Simulation summary

- Cd4Te3Se (space group P-43m), -0.5% biaxial strain in the (111) plane: DFT-HSE06 calculated smallest direct gap 1.048 eV
- NaVS3 (space group R3c), on the lattice of NaNbS3: DFT-PBEsol calculated band gap 0.39 eV
- Ti3Sn (space group Pm-3m), uniaxially strained by +0.75% along [001]: DFT-PBE volume 18.1 Å³ per atom
- ordered Sn0.25Si0.75O2 (space group Cmmm): B3LYP calculated smallest direct gap 5.699 eV
- Sn3In2O6 (space group I4/mmm): DFT-r2SCAN density 6.608 g/cm³, mean distance to the nearest neighbour 2.143 Å, lattice constant a 4.107 Å, lattice constant c 20.31 Å, mean distance from the Sn site to its first shell of neighbours 2.507 Å
- Mg3NH3 (space group Pm-3m): DFT-PBEsol (remark: without LO-TO splitting) highest zone-center phonon frequency 1035 cm⁻¹
- Hf5ZrN6 (space group P-62m), uniaxial strain ∥ [0001]: +2.25%, transverse dimensions constant: DFT-PBE mean distance to the nearest neighbour 2.289 Å, shortest distance from N to its first shell of neighbours 2.284 Å, longest distance from N to its first shell of neighbours 2.318 Å
- magnesium orthosilicate (Mg2SiO4) (space group Fd-3m): optB88-vdW volume 9.7 Å³ per atom [experiment: volume = 9.36 Å³/atom (diffraction)]
- GaAl2Sb3 (space group P3m1): SevenNet-0 (machine-learned potential) volume 30.2 Å³ per atom
- CdZn5O6 (space group Cm): DFT-PBE lattice constant a 17.45 Å, lattice constant b 3.323 Å, lattice constant c 5.377 Å, density 5.701 g/cm³, mean distance to the nearest neighbour 2.010 Å, β of the conventional cell 90.29 °
- La2CoAlO6 (space group P4/mmm): DFT-PBE (remark: doubtful) largest spin moment on one atom 0.999 μB
- β-silicon nitride, initial space group P63/m: revPBE calculated band gap 4.38 eV [experiment: Si3N4 (amorphous): band gap = 5.0 eV (298 K)]
- osmium diselenide (OsSe2) (space group Pa-3), -3.6% biaxial strain in (001), no Poisson relaxation: DFT-PBEsol (remark: doubtful) energy relative to the unstrained cell 73.36 meV/atom
- NaY2FeO6 (space group R-3), uniaxially strained by -1.5% along [0001]: DFT-PBEsol net magnetic moment 0.30 μB per atom
- cesium hexaiodostannate (Cs2SnI6) (space group Fm-3m), +1% (110) biaxial strain: DFT-PBE energy relative to the unstrained cell 0.393 meV/atom, mean in-plane stress, positive in tension 0.129 GPa
- La2GeBr2, 2D form, biaxial strain ε∥ = +0.8%: HSE06@PBE electron affinity 3.96 eV